DFT results

DFT (LDA) gives Sc4PSe3 [Pm-3m] ((111) in-plane biaxial strain of -1%) (remark: doubtful) a density of states within about 0.2 eV of the Fermi level of 0.450 states/eV per atom. DFT (PBEsol) gives ordered AlP0.25As0.75 [Amm2] a hole mass (harmonic mean over directions) of 0.255 m_e, a shear modulus (Hill average) of 40.91 GPa, a Young's modulus (Hill average) of 104.0 GPa, a Poisson's ratio (Hill average) of 0.271 and a Vickers hardness (empirical estimate) of 6.178 GPa. PET-OMAD-S (machine-learned potential) predicts that Ta3MoSnP3 [Amm2] has a formation energy of -0.60 eV/atom. PET-MAD-S 1.6 (machine-learned potential) predicts that ScInAlN3 [P3m1] (-2.25% [1-100] uniaxial strain) has an energy relative to the unstrained cell of 6.172 meV/atom and a uniaxial stress, positive in tension of -8.385 GPa. DFT (r2SCAN) predicts that Ga2B5N6P [R3m] has a lowest optical phonon at the zone centre (negative if imaginary) of 90.68 cm⁻¹. PET-MAD-S 1.6 (machine-learned potential) predicts that GaAl2P2As [I-4m2] has a bulk modulus of 74 GPa. r2SCAN+SOC gives antiperovskite Ca3SnO [Pm-3m] a volume of 22.5 Å³/atom. In the lab, Ca3SnO (Pm-3m) shows a volume of 22.59 Å³/atom (diffraction). HSE06+D3(BJ) predicts that SbS2 [P21] has a volume of 22.2 Å³/atom. DFT (PBEsol) gives RhP [Pnma] a volume of 13.6 Å³/atom. rVV10 predicts that Nb3Te2 [I4/mmm] has a bulk modulus of 62 GPa. hybrid DFT (HSE06) gives Si4C3Ge [I-42m] (+0.5% [110] uniaxial strain) a calculated smallest direct gap of 0.782 eV, an energy relative to the unstrained cell of 0.331 meV/atom and a uniaxial stress, positive in tension of 1.729 GPa. hybrid DFT (HSE06) gives MgIn8 [I4/mmm] a lowest optical phonon at the zone centre (negative if imaginary) of 30.35 cm⁻¹.